## rock salt AlN with La on 8.33% of the cation sites, stress-free, one quasi-random Al44La4N48 cell
LDA results
remark: not checked against measurements
a lattice parameter: 4.179 angstrom

## AlN, layered hexagonal, buckling suppressed by constraint, Lu dopant on 8.33% of cation sites, film constrained in plane to the (0001) net of the wurtzite phase, equibiaxial strain +2%, alloy modeled by one Al44Lu4N48 SQS
LDA results
remark: not checked against measurements
a lattice parameter: 3.202 angstrom
lattice parameter c: 4.322 angstrom

## polar orthorhombic (Pca21) ZrO2 with Ge on 6.25% of the cation sites and uncompensated vacancies on 3.12% of the O sites, stress-free, one quasi-random Zr30Ge2O62 cell
r²SCAN results
remark: not checked against measurements
a lattice parameter: 5.306 angstrom
b-axis lattice parameter: 5.063 angstrom
lattice parameter c: 5.126 angstrom

## GeNb3S6 (space group P63/mcm)
r²SCAN results
unit-cell parameter a: 5.810 angstrom
c: 13.559 angstrom
observed: a = 5.767, c = 13.518 Å (diffraction)